- BaCuAg2In (I4mm), +3% uniaxial strain along [001]: PET-OMat-S (machine-learned potential) energy relative to the unstrained cell 1.019 meV/atom, uniaxial stress, positive in tension 0.429 GPa
- Pb3PdSr (I4mm): DFT-LDA (remark: doubtful) density of states within about 0.2 eV of the Fermi level 0.354 states/eV per atom
- MgZn7O8 (Cm), -0.8% biaxial strain in the (100) plane: r2SCAN meta-GGA mean electron effective mass 0.22 electron masses
- HfZrWSe6 (P312): rev-vdW-DF2 volume 23.0 Å³ per atom
- MgBa5 (Cmmm): DFT-LDA (remark: doubtful: it includes the strain energy of another functional's geometry) formation energy 0.06 eV per atom
- ScGe2SbTe5 (P3m1): rev-vdW-DF2 formation energy -0.41 eV per atom
- RuKRb2F6 (Fm-3m): HSE03 net magnetic moment 0.10 μB per atom
- AcLi2NaP2 (P-3m1), +1.6% [0001] uniaxial strain: r2SCAN meta-GGA volume 20.4 Å³ per atom
- SnGePb4 (Cm), at 4 GPa: HSE06 hybrid DFT calculated band gap 0.00 eV
- ScInTe2 (R-3m): HSE06 hybrid DFT density of states within about 0.2 eV of the Fermi level 0.105 states/eV per atom, shear modulus (Hill average) 21.95 GPa, Young's modulus (Hill average) 54.31 GPa, elastic constant C11 64.17 GPa, elastic constant C12 17.32 GPa, elastic constant C13 22.11 GPa
- Bi6FeO12 (R-3): WC calculated band gap 0.00 eV
- C4H8N10O8 (P-1): HSE06+D3(BJ) (remark: doubtful) mean electron effective mass 4.26 electron masses
- Ni4PdTi (F-43m), +2.4% [001] uniaxial strain: r2SCAN meta-GGA density of states within about 0.2 eV of the Fermi level 0.971 states/eV per atom, energy relative to the unstrained cell 4.808 meV/atom, uniaxial stress, positive in tension 5.528 GPa
- Pt3RhSr2Si4 (P-4m2): PET-OMat-S (machine-learned potential) shear modulus (Hill average) 39.21 GPa, Young's modulus (Hill average) 105.5 GPa, elastic constant C11 164.5 GPa, elastic constant C12 73.22 GPa, elastic constant C13 98.30 GPa, elastic constant C33 157.1 GPa
- Ag3PS4 (I-42m), biaxial ε∥ = -1%, (001) plane: r2SCAN meta-GGA volume 21.5 Å³ per atom [experiment: unstrained Ag3PS4 (Pmn21): volume 21.32 Å³/atom (diffraction)]
- Cd5MgSe3Te3 (Pm): HSE06 hybrid DFT calculated band gap 1.32 eV
- W3Fe (Fm-3m): DFT (PBEsol) lattice constant a 6.160 Å, density 17.26 g/cm³, mean distance to the nearest neighbour 2.667 Å
- IrMnTi (Imma), lattice parameters set to ZrMnIr values: DFT (PBEsol) net magnetic moment 0.00 μB per atom
- Ga4AlN2As3 (Imm2): r2SCAN meta-GGA bulk modulus 105 GPa
- HfSiGe2 (Amm2): r2SCAN meta-GGA formation energy 0.32 eV per atom
- Sc4Co3 (R-3m), on the lattice of Sc4Ir3: r2SCAN meta-GGA bulk modulus 62 GPa
- Mo4IrRhCu2 (P4/mmm): PET-MAD-S 1.6 (machine-learned potential) volume 14.1 Å³ per atom
- Zn4HgCdS6 (P3m1): PET-OMAD-S+D3(BJ) (machine-learned potential) bulk modulus 73 GPa
- Ni2PdHfSi4 (Pm): DFT (PBEsol) volume 13.6 Å³ per atom
- PtRe3 (Pm-3m): SevenNet-l3i5 (machine-learned potential) formation energy -0.03 eV per atom
- ZrHfGe2O8 (P-42m): r2SCAN meta-GGA calculated smallest direct gap 1.734 eV
- Sc3Ra2BaSi3H3 (R3): revPBE0 calculated smallest direct gap 2.376 eV
- ordered In0.8Ga0.2Sb (R-3m): EV93 calculated band gap 0.00 eV [experiment: In0.8Ga0.2Sb (alloy, F-43m): band gap 0.23 eV (polycrystal, 300 K, electrical and optical)]
- Hf2Si (I4/mcm): SevenNet-0 (machine-learned potential) bulk modulus 147 GPa
- W5Ta4Cu (P4/mmm): DFT (PBEsol) density of states within about 0.2 eV of the Fermi level 0.558 states/eV per atom
- CaCu2SiS3Se (Cm): r2SCAN meta-GGA bulk modulus 67 GPa
- Co3CuIn2 (P3m1), at 4.5 GPa: GAM volume 14.9 Å³ per atom